## Pd(IO3)2 (Pbca)
optB86b-vdW results
E$_f$: -0.38 eV atom⁻¹

## rock-salt YSb
r2SCAN+rVV10, corrected for spin-orbit coupling results
E$_f$: -1.41 eV atom⁻¹
experimental value: formation enthalpy = -50 kcal/mol (NaCl type)

## A15 GaMo$_3$
vdW-DF2 results
E$_f$: -0.02 eV atom⁻¹
experimental value: formation enthalpy = -66.4 kJ/mol (powder, high-temperature direct synthesis calorimetry)

## β-GaS (P6$_3$/mmc)
r²SCAN results
E$_f$: -0.78 eV atom⁻¹
experimental value: formation enthalpy = -50 kcal/mol (298 K)

## famatinite-type Cu$_3$SbSe$_4$
revPBE+D3 results
E$_f$: -0.05 eV atom⁻¹
experimental value: formation enthalpy = -178.6 kJ/mol (298 K, EMF)

## rock-salt CsF (Fm-3m)
r2SCANh results
E$_f$: -2.87 eV atom⁻¹
experimental value: formation enthalpy = -131.5 kcal/mol (298 K)

## PtPb (P63/mmc)
r2SCAN+D4 results
E$_f$: -0.29 eV atom⁻¹
experimental value: formation enthalpy = -69 kJ/mol (give or take 0.034, by direct synthesis calorimetry)

## α-Cs$_3$Sb$_2$Cl$_9$ (P321)
rev-vdW-DF2 results
E$_f$: -1.60 eV atom⁻¹

## CoLaGe$_3$ (I4mm)
optB86b-vdW results
E$_f$: -0.65 eV atom⁻¹

## CdI2-type MgI$_2$
MS2 results
E$_f$: -1.12 eV atom⁻¹
experimental value: formation enthalpy = -364 kJ/mol (trigonal)

## gamma-InSe
PET-MAD (a learned potential that was trained on r2SCAN), at its own relaxed structure and not DFT's results
E$_f$: -0.68 eV atom⁻¹
experimental value: formation enthalpy = -0.6115 eV/atom (rhombohedral, 298 K)

## Ti$_5$Sr$_2$Ba$_3$O$_{15}$ (C2/m)
BEEF-vdW results
E$_f$: -3.15 eV atom⁻¹

## zircon-type HoPO$_4$
rVV10 results
E$_f$: -3.16 eV atom⁻¹
experimental value: formation enthalpy = -1972 kJ/mol (powder, 298.15 K, oxide-melt solution calorimetry)

## WNa$_3$O$_4$Cl (P4/nmm)
r2SCAN0 results
E$_f$: -2.25 eV atom⁻¹

## Co2FeSi (Fm-3m)
LAK results
E$_f$: -0.32 eV atom⁻¹
experimental value: formation enthalpy = -154 kJ/mol (powder, 298 K, high-temperature direct synthesis calorimetry)

## B1 CeN
rVV10 results
E$_f$: -1.60 eV atom⁻¹
experimental value: formation enthalpy = -326.6 kJ/mol (298 K)

## cubic perovskite CoRbF$_3$
optB86b-vdW results
E$_f$: -2.31 eV atom⁻¹

## Bi7O5F11 (C2)
BLYP results
E$_f$: -2.06 eV atom⁻¹

## L12 Pd$_3$Fe
DFT-LDA results
E$_f$: -0.01 eV atom⁻¹
experimental value: formation enthalpy = -0.1658 eV/atom (high-temperature direct synthesis calorimetry)

## Ti$_4$BaO$_9$ (Pmmn)
PBE+D3 results
E$_f$: -3.11 eV atom⁻¹

## wurtzite InN
HSE06+D3 results
E$_f$: -0.01 eV atom⁻¹
experimental value: formation enthalpy = -21 kJ/mol, or -0.109 eV/atom (wurtzite, 298 K)

## NaCaB5O6(OH)6·5H2O (P-1)
r2SCAN0 results
E$_f$: -1.77 eV atom⁻¹

## Rb$_2$CO$_3$ (P2$_1$/c)
r²SCAN results
E$_f$: -1.89 eV atom⁻¹
experimental value: formation enthalpy = -1136 kJ/mol (298 K)

## CaFe2O4-type In$_2$SrO$_4$
LAK results
E$_f$: -2.31 eV atom⁻¹